DFT results

At the DFT-PBE level, LiBeAs [P4/nmm] (+0.75% (110) biaxial strain) shows a static k value of 16.4.

According to DFT-PBEsol, MgZnSeTe [R3m] has a C13 of 30.44 GPa, a C33 of 79.16 GPa, a C44 of 14.50 GPa, a Poisson's ratio (Hill) of 0.333, a longitudinal wave velocity of the polycrystalline aggregate of 4.018 km/s and a polycrystalline transverse sound velocity of 2.011 km/s.

According to LAK, Ta [Im-3m] has an incompressibility of 192 GPa. As measured, Ta (Im-3m) has a bulk modulus of 200 GPa (bcc).

At the DFT-PBE level, H4CoO2Cl2 [C2/m] shows a max. atomic spin moment ms of 2.506 μ_B. As measured, it has an ordered moment of 3.3 μB (single crystal, for Co, neutron diffraction).

According to PET-OMat-S (machine-learned potential), Pt2Cu3Al5 [P4/mmm] (+1.5% (001) biaxial strain) has a cell volume per atom of 14.2 Å³ per atom.

At the DFT-PBEsol level, Cs2Pb2Cl3Br3 [P-4m2] (under biaxial strain of +3% in the (001) plane, other dimensions fixed) shows a calculated energy gap of 1.97 eV. Experiment gives unstrained CsPbBr1.5Cl1.5 (alloy, Pnma) a band gap of 2.72 eV.

At the mBJ level, In3BN4 [Pm] shows a hole conductivity effective mass (directional harmonic mean) of 0.361 m_e.

At the r²SCAN+rVV10 level, BiPbAsI2 [P-6m2] shows a cell volume per atom of 44.8 Å³ per atom.

According to DFT (LDA), ZrTiS2Se2 [Pm] (remark: doubtful) has an average DOS within approximately ±0.2 eV of the Fermi level of 0.153 states/eV per atom.

According to PET-OMAD-S (machine-learned potential), Mo2NbCN2 [P3m1] (remark: without LO-TO splitting) has a maximum zone-center phonon frequency (no LO-TO splitting) of 680 cm⁻¹.

At the MACE-MPA-0 (machine-learned potential) level, Ga3Al3NAs5 [Pmm2] (-0.8% biaxial strain in the (001) plane) shows a cell volume per atom of 21.2 Å³ per atom.

According to PBE+D3(BJ), Sn2Mo2S7Se [Pm] has an E_form of -0.43 eV/atom.

At the PET-OMAD-S+D3(BJ) (machine-learned potential) level, ScInN2 [R-3m] (remark: without LO-TO splitting) shows a maximum zone-center phonon frequency (no LO-TO splitting) of 591 cm⁻¹.

At the PET-OMAD-S (machine-learned potential) level, Hf2ZrTiSi4 [Pm] shows a cell volume per atom of 16.4 Å³ per atom.

According to PET-MAD-S 1.6 (machine-learned potential), GaAl3B2N6 [P3m1] has a cell volume per atom of 9.1 Å³ per atom.

At the PET-OMat-S (machine-learned potential) level, Ti2V2Si3Hf [Pmmm] shows a frequency of the lowest Γ-point optical mode (negative values denote imaginary frequencies) of 91.84 cm⁻¹.

At the PBE0 level, Ag2HfMoF12 [Cmmm] (uniaxial strain ∥ [010]: +2%) (remark: doubtful: the step to a band edge, which was taken from another method's bands, may not hold here) shows a calculated direct gap Eg,dir of 1.515 eV.

According to PBE+D3(BJ), CuAu-ordered Ga2AsP has a cell volume per atom of 21.7 Å³ per atom.

At the MACE-MPA-0 (machine-learned potential) level, SmCuGa3 [I-4m2] shows an E_form of -0.50 eV/atom.

According to PET-MAD-S 1.6 (machine-learned potential), HfTaAl2 [P3m1] has a C11 of 127.6 GPa, a C12 of 162.8 GPa, a C13 of 63.28 GPa, a C33 of 249.1 GPa and a C44 of 21.00 GPa.

At the PET-OMat-S (machine-learned potential) level, TaRuNiCo [Pmmm] shows an incompressibility of 229 GPa.

At the DFT-r2SCAN level, wurtzite boron nitride (uniaxial strain ∥ [0001]: +2%) shows an E(ε) − E(0) of 7.380 meV atom⁻¹ and a uniaxial stress (tension positive) of 19.55 GPa.

At the DFT-PBEsol level, cubic SrTiO3 [Pm-3m] (at 10 GPa) (remark: doubtful) shows a hole conductivity effective mass (directional harmonic mean) of 1.075 m_e.

According to DFT-PBE, Sr2MnPtO6 [P4/mmm] has an average DOS within approximately ±0.2 eV of the Fermi level of 0.566 states/eV per atom and a spin polarization around the Fermi energy of 16.85 %.

At the DFT-PBEsol level, Ba3ZrSn2O9 [P-3m1] shows a theoretical density of 6.842 g/cm3, a mean nearest-neighbour (NN) spacing of 2.241 Å, a cell parameter a of 5.871 Å, a c-axis length of 7.192 Å and a mean bond length between the Sn site and its 6 nearest neighbours of 2.072 Å.

At the DFT-PBE level, Pr3Fe3Zn8Ga [Pm-3m] shows a cell parameter a of 6.554 Å.

At the revPBE level, YZnIn [Imma] (+3% uniaxial strain along [010], other dimensions held) shows an average DOS within approximately ±0.2 eV of the Fermi level of 0.811 states/eV per atom, an E(ε) − E(0) of 6.385 meV atom⁻¹ and a uniaxial stress (tension positive) of 2.879 GPa.

According to DFT-PBEsol, hexagonal close-packed aluminium (+0.5% (0001) biaxial strain) has a cell volume per atom of 16.5 Å³ per atom. When unstrained Al (Fm-3m) is measured, the volume is 16.41 Å³/atom (diffraction).

According to PET-MAD-S 1.6 (machine-learned potential), InGa2N3 [Cm] has a cell volume per atom of 12.7 Å³ per atom.

At the PET-OMat-S (machine-learned potential) level, Ti3Pd3GeSi2 [P-62m] (-3.6% biaxial strain in the (0001) plane) shows an E(ε) − E(0) of 27.59 meV atom⁻¹ and a ⟨σ∥⟩ (tension positive) of -8.948 GPa.

According to MACE-MPA-0 (machine-learned potential), Ga2AlAs3 [Cm] (remark: without LO-TO splitting) has a maximum zone-center phonon frequency (no LO-TO splitting) of 332 cm⁻¹.

At the DFT-PBE level, Hg2BiCl [R3m] shows a cell parameter a of 4.970 Å, a c-axis length of 21.46 Å, a theoretical density of 7.004 g/cm3 and a mean nearest-neighbour (NN) spacing of 2.889 Å.